According to DFT (r2SCAN), KAg2VS4 in I-42m has a bulk elastic modulus of 39 GPa.
According to DFT (r2SCAN), the (100) surface plane of rhodium indium gallium telluride (Rh3In5GaTe) in #42 has a r2SCAN-calculated energy of nondissociative adsorption of CO2 of -0.26 eV.
According to DFT (r2SCAN), hafnium nitride (Hf7N8) in #2 has a magnetic moment of 0.00 μ_B/atom.
At the DFT (r2SCAN) level, strontium copper oxide (SrCu2O2) in #71 shows a ΔEf of -1.41 eV per atom.
According to DFT (r2SCAN), LiSr2Co8Al6Si2 in #123 has a largest atomic magnetic moment of 0.53 Bohr magnetons, a net magnetization of 0.00 T, a magnitude of the spin polarisation of the Fermi-level density of states of 0.00 % and an energetic preference for ferromagnetism over the lowest-lying alternative ordering of -6 meV per magnetic atom.
Experiment gives KF (Fm-3m) a linear thermal expansion coefficient of 30 10⁻⁶/K and a Grüneisen parameter of 1.45 (298.15 K, thermodynamic). According to r2SCAN, quasi-harmonic to first order, carobbiite (potassium fluoride) has an αV/3 at 300 K (r2SCAN) of 31.0 ×10⁻⁶ K⁻¹, a Grüneisen γ (300 K, r²SCAN) of 1.52 and a (∂P/∂T)_V at 300 K (r2SCAN) of 3.12 MPa/K.
According to r2SCAN+D4, Ta2Sb3Se2S2 in P-1 has a magnetic moment of 0.00 μ_B/atom.
At the r2SCAN+rVV10 level, RbNa2BiTe3 in P213 shows a calculated lowest direct bandgap of 1.87 eV.
At the band alignment in G0W0 (on r2SCAN's bands) level, the (10-11) surface of Ho2(SeO3)3 in P63/m (remark: 4f levels left out) shows an ionisation energy of the most stable surface (G₀W₀) of 8.80 eV and an EA (G0W0, most stable surface) of 1.16 eV.
According to DFT (r2SCAN), pyrochlore yttrium hafnate(110) surface has an ionization potential (IP) of 5.83 eV.
At the DFT (r2SCAN) level, osmium silicide (Os7Si8) in #146 shows a crystallographic density Dx of 12.55 g/cm³, an atomization energy per atom of 6.62 eV per atom and a total DOS at the Fermi energy of 0.374 per eV per atom.
At the DFT (r2SCAN) level, strontium niobium fluoride (SrNb3F9) in #2 shows a shear modulus of 16 GPa and a Young's modulus of elasticity of 39 GPa.
At the DFT (r2SCAN) level, Ti36SnSi17N18 in P-6m2 shows a volume per atom of 12.3 Å³ per atom.
According to hybrid DFT (HSE06), Ca17CuMo5ReO36 in #1 has a calculated VBM–CBM gap of 1.80 eV.
According to DFT (r2SCAN), calcium magnesium cadmium phosphide (Ca2Mg3CdP4) in #164 has a bulk elastic modulus of 62 GPa.
According to DFT (r2SCAN), lanthanum gallium chromium oxide (La3Ga2CrO9) in #19 has a shear modulus of 91 GPa and a Young's modulus of elasticity of 234 GPa.
At the DFT (r2SCAN) level, V2CN in #194 shows a crystallographic density Dx of 6.00 g/cm³, an energy relative to competing phases of 89 meV/atom, an atomization energy per atom of 6.33 eV per atom and a total DOS at the Fermi energy of 0.34 per eV per atom.
At the DFT (r2SCAN) level, aluminum vanadium oxide (Al2V4O13) in #12 shows a magnetic moment of 0.00 μ_B/atom.
According to r2SCAN+rVV10, cesium thallium uranium chloride (Cs2TlUCl6) in #14 has a ΔEf of -2.12 eV per atom.
According to r2SCAN+rVV10, HgIn2SnSe2S4(001) surface in #141 has an ionization potential (IP) of 5.92 eV.
At the DFT (r2SCAN) level, intermetallic Y5Ru3 in #130 shows a volume per atom of 23.3 Å³ per atom.
According to DFT (r2SCAN), low-temperature phase manganese bismuth(11-22) surface in #194 (slab: large) has a r2SCAN-calculated hydrogen adsorption energy ΔE_H of 0.21 eV, a r2SCAN-calculated adsorption energy E_ads for CO of -0.77 eV and an atomic hydrogen adsorption energy minus CO adsorption energy from the r²SCAN meta-GGA of 0.98 eV.
According to DFT (r2SCAN), siegenite (Ni2CoS4) has a bulk elastic modulus of 88 GPa.
At the DFT (r2SCAN) level, Ta7IrGa2 in P2/m shows a bulk elastic modulus of 214 GPa.
According to DFT (r2SCAN), sodium gallate(110) surface in #33 has a surface energy γ of 1.13 J/m2.
When Zn2Mo3O8 (P63mc) is measured, the smallest direct gap is 1.9 eV (single crystal, photoelectrochemical photocurrent spectrum). When Zn2Mo3O8 (polar hexagonal A2Mo3O8 (kamiokite type), P63mc) is measured, the band gap is 1.75 eV (single crystal, optical transmittance). At the hybrid DFT (HSE06) level, zinc molybdenum oxide (Zn2Mo3O8) in #166 shows a calculated lowest direct bandgap of 2.50 eV and a calculated SOC-corrected band gap of 2.47 eV.
At the r2SCAN+rVV10 level, mercury telluride (Hg17Te2) in #6 shows a volume per atom of 26.7 Å³ per atom.
Experiment gives BiSeI (Pnma) a smallest direct gap of 1.39 eV (film, room-temperature photoluminescence peak). At the rev-vdW-DF2 level, bismuth selenoiodide in #156 shows a calculated lowest direct bandgap of 1.45 eV.
According to r2SCAN+rVV10, a neutral Se vacancy defect in mercury tungsten selenide (HgWSe2) in #187 (in the selenium-rich limit) has an E_f of 3.09 eV.
At the DFT (r2SCAN) level, Rb4Hf2B7N7F12 in #1 shows a crystallographic density Dx of 3.85 g/cm³, an energy relative to competing phases of 35 meV/atom and an atomization energy per atom of 5.87 eV per atom.
According to r2SCAN+U+rVV10, the (10-1) surface of TiSnF8 in P21 has a surface energy γ of 0.22 J/m2.
According to r2SCAN+rVV10, AlGe2Se6 in #21 has a crystallographic density Dx of 4.55 g/cm³, an energy relative to competing phases of 68 meV/atom, an atomization energy per atom of 3.53 eV per atom and a total DOS at the Fermi energy of 0.45 per eV per atom.